First-principles data

crystal & symmetry & case & method & remark & result & experiment \\
\hline
rocksalt zinc oxide & - & uniaxially strained by -0.5% along [111] & HSE06+BSE & - & refractive index n at 589 nm with electron-hole interaction 2.210 & unstrained ZnO (hexagonal, P63mc): refractive index = 2.02 (anisotropic) \\
cubic perovskite strontium ferrate(IV) & - & (110) biaxial strain, ε = +3% & DFT-HSE06 & without LO-TO splitting & highest optical phonon frequency at Γ 520 cm-1 & unstrained SrFeO3 (cubic perovskite, Pm-3m): highest zone-centre phonon = 559 cm⁻¹ (300 K, far-infrared ellipsometry) \\
Zr4PdPtSi4 & C2/m & - & PET-OMat-S (machine-learned potential) & - & arithmetic mean of the Voigt and Reuss shear moduli 87.12 GPa; Hill-averaged Young's modulus 217.8 GPa; Γ-point frequency of the computational cell's topmost phonon branch 416.2 cm-1; ΔE_mix vs. Immm Zr2PtSi2 and Immm Zr2PdSi2 -0.217 meV per atom; VRH Poisson's ratio 0.250; aggregate compressional wave velocity V_P 5.885 km s⁻¹ & - \\
MnPtNi4 & Cmmm & +1.5% uniaxial strain along [100], other dimensions held & PBEsol+DMFT & - & largest persistent d-electron local moment in the paramagnet 3.730 μ_B; maximum equal-time d-shell moment 3.863 μ_B & - \\